Calculated properties

tetragonal Ti₂CuGa (P4/mmm, tetragonal) by GGA-PBEsol => theoretical density 6.60 g/cm^3, energy relative to the most stable decomposition products 31 meV/atom, density of states at the Fermi level 1.27 per eV per atom
rhombohedral TcFe₁₂ (R-3, rhombohedral) by r²SCAN => net magnetic moment μ 2.40 μB/atom
orthorhombic NiSn (Pmmn, orthorhombic) by r²SCAN => atomic volume 16.6 Å3/atom; vs lab value: NiSn (P63/mmc): volume 18.18 Å³/atom (diffraction)
tetragonal Y₄ZrN₅ (I4/m, tetragonal) by LDA => bulk modulus B0 202 GPa
cubic antimony(III) oxide (Fd-3m, cubic), (111) facet by the study of adsorption in HSE06 (starting from r2SCAN's structures) (remark: at this coverage) => HSE06 adsorption energy of H 1.54 eV
CuGePS (Pca21), neutral Cu vacancy, Cu-rich by r²SCAN => E_form 0.79 eV
tetragonal KMnAs (P4/nmm, tetragonal) by r2SCAN+rVV10 => net magnetic moment μ 0.00 μB/atom
NaPd6As4 (P-6m2) by r²SCAN => formation enthalpy -0.42 eV/atom
KCd2Sb2 (I4/mmm), (105) surface by r2SCAN+rVV10 => surface formation energy 0.36 J m-2
triclinic Ni₉O₁₀ (P-1, triclinic), (10-3) facet by r²SCAN => H₂O adsorption energy (r2SCAN) -0.63 eV, NH₃ adsorption energy (r2SCAN) -0.88 eV, H₂O adsorption energy minus NH₃ adsorption energy with the r2SCAN meta-GGA functional 0.259 eV
rhombohedral ScSbO₃ (R3m, rhombohedral) by r2SCAN+rVV10 => net magnetic moment μ 0.00 μB/atom
LiNi4O5 (I4/m) by r2SCAN, for its lowest face => surface formation energy per unit area 1.04 J m-2, WF 4.59 eV
Rh3Cu5 (R-3m) by r²SCAN => theoretical density 10.37 g/cm^3, energy relative to the most stable decomposition products 51 meV/atom, cohesive energy 4.42 eV/atom, density of states at the Fermi level 0.84 per eV per atom
tetragonal Mo₃Si₄ (I4/mmm, tetragonal) by r²SCAN => bulk modulus B0 228 GPa
HfZrMo4 (F-43m) by r²SCAN => atomic volume 18.1 Å3/atom
NaGeSb (P63mc) by r²SCAN => bulk modulus B0 31 GPa